Crystal & Symmetry & Case & Functional & Volume [A^3/atom] & expt. \\
\hline
MgZnSe2 & Cm & ordered variant in Pm & HSE06 hybrid DFT & 25 & - \\
SnCr2MnO6 & R3 & - & GGA-PBEsol & 11 & - \\
Hg2Pb5Se2Te5 & R3m & - & MACE-MPA-0 (machine-learned potential) & 32 & - \\
LaPdInGa2 & Imm2 & - & GGA-PBEsol & 21 & - \\
MnPdHf & I4mm & - & HISS & 18 & - \\
NiInLi2F8 & Cmmm & - & r2SCAN meta-GGA & 11 & - \\
MgO & Pm-3m & - & GGA-PBEsol & 9 & MgO (Fm-3m): volume = 9.35 Å³/atom (300 K, diffraction) \\
SbAl2NAs2 & Imm2 & - & SevenNet-l3i5 (machine-learned potential) & 21 & - \\
Sn4Cu2Pd & R-3m & - & r2SCAN meta-GGA & 20 & - \\
Bi3Cd4Cs & P4/mmm & - & GGA-PBEsol & 33 & - \\
Heusler GaMnCo2 & Fm-3m & under uniaxial strain of -2.4% in the [110] direction & MACE-MPA-0 (machine-learned potential) & 12 & - \\
Zr3Rh2Pt & P4/mmm & - & WC & 18 & - \\
CuPt7 & Fm-3m & +1% (001) biaxial strain & PET-OMat-S (machine-learned potential) & 15 & unstrained CuPt7 (Fm-3m): volume = 14.77 Å³/atom (diffraction) \\
Zr4N3 & C2/m & - & PET-MAD-S 1.6 (machine-learned potential) & 14 & - \\
Zr2Pt2GaBi & I-42d & - & r2SCAN meta-GGA & 21 & - \\
In5P3As2 & C2 & - & GGA-PBEsol & 26 & - \\
MoTaCr2C4 & P2/m & - & r²SCAN+rVV10 & 10 & - \\
MgCd5Te6 & P3m1 & - & SevenNet-0 (machine-learned potential) & 36 & - \\
PbSi5Ge6 & P3m1 & - & BEEF-vdW & 24 & - \\
CsNa2PSe4 & I-42m & - & DFT-LDA & 29 & - \\
PbCdCl6 & R-3 & - & mBEEF & 27 & - \\
Al6Ag2NiCo & Amm2 & - & PET-OMat-S (machine-learned potential) & 15 & - \\
Fe2WCSn & P4/mmm & -2% (001) biaxial strain & GGA-PBEsol & 12 & - \\
MoCrO6 & P4/mmm & pressurized to 7.5 GPa & MACE-MPA-0 (machine-learned potential) & 13 & - \\